Simulation summary

Task: estimate the DFT-PBEsol result for a neutral nitrogen-site vacancy in Cu2NF (P-4m2, No. 115) (calculated in a cell of 32 atoms).
Answer: electronic density of states near the Fermi level (within about 0.4 eV) 0.377 states/eV per atom

Q: What does PBEsol+D3(BJ) give for a (11-20)-oriented MgHg2STe2 surface (P3m1, No. 156) (slab thickness = 6.7 Å) (remark: doubtful: it includes the strain energy of another functional's geometry)?
A: The surface energy γ is 0.49 J/m².

As measured, InSe (P63/mmc) has a band gap of 1.34 eV (as the energy of the lowest free exciton, at 17 K, by optical absorption, on a single crystal).
Task: estimate the r²SCAN+D3(BJ) result for a two-dimensional (2D) nanosheet of β-InSe (2-layer stack).
Answer: theoretical electronic band gap 1.52 eV

Q: What does GFN1-xTB (tight binding) give for InGaAl2P4 (P1, No. 1)?
A: The cell volume per atom is 22.7 Å³ per atom.

Experiment gives PbTe (cubic, Fm-3m) an electron affinity of 4.6 eV (298 K).
Q: What does r²SCAN+rVV10 give for a (0 0 1)-oriented rock-salt PbTe surface (slab thickness = 16.4 Å)?
A: The electron affinity (EA) is 3.68 eV.

Q: What does DFT-PBEsol give for HfNb3N4 (Pm-3m)?
A: The theoretical electronic band gap is 0.00 eV.

Q: What does DFT-PBEsol give for a sulfur dopant on a phosphorus site in PbSnPCl (R3m, No. 160) (1/7 substitution)?
A: The electronic density of states near the Fermi level (within about 0.4 eV) is 0.149 states/eV per atom.

Measurements on NbSe2 (P63/mmc) find a work function of 5.9 eV.
Q: What does optB88-vdW give for a two-dimensional (2D) nanosheet of NbSe2 (R-3m, No. 166) (1 layer thick)?
A: The workfunction is 5.17 eV.

Q: What does DFT (LDA) give for a (10-10)-oriented Ag2In3 surface (P-3m1, No. 164) (slab thickness = 12.2 Å) (remark: doubtful: it includes the strain energy of another functional's geometry)?
A: The surface energy γ is 0.87 J/m².

Q: What does revPBE give for a (11-20)-oriented Al2NP surface (P3m1, No. 156) (slab thickness = 8.7 Å)?
A: The theoretical electronic band gap is 1.20 eV.

Task: estimate the DFT (LDA) result for Se substituting for P in Ga2Al2N3P (P3m1) (1 in 4).
Answer: electronic density of states near the Fermi level (within about 0.4 eV) 0.089 states/eV per atom

Task: estimate the DFT-PBEsol result for L11 NiCu.
Answer: avg. Fermi velocity vF 3.541 10⁵ m/s

Q: What does MACE-MPA-0 (machine-learned potential) give for a neutral zirconium antisite on the hafnium site in HfZrO4 (P-4m2, No. 115) (24-atom host supercell, chemical potentials taken from the elemental phases)?
A: The energy of formation is 0.59 eV.

Q: What does DFT-PBEsol give for a (0 0 1)-oriented SrNiO2 surface (Cmcm, No. 63) (slab thickness = 7.4 Å)?
A: The maximum spin magnetic moment on a single atom is 1.135 Bohr magnetons.

Task: estimate the DFT-PBEsol result for a carbon dopant on a nitrogen site (site 6 of 6) in GaAlN2 (P3m1, No. 156) (1/24 substitution).
Answer: substitutional energy 3.90 eV

Task: estimate the DFT (LDA) result for HfNbO4 (P21/c, No. 14) (remark: doubtful).
Answer: electronic density of states near the Fermi level (within about 0.4 eV) 0.523 states/eV per atom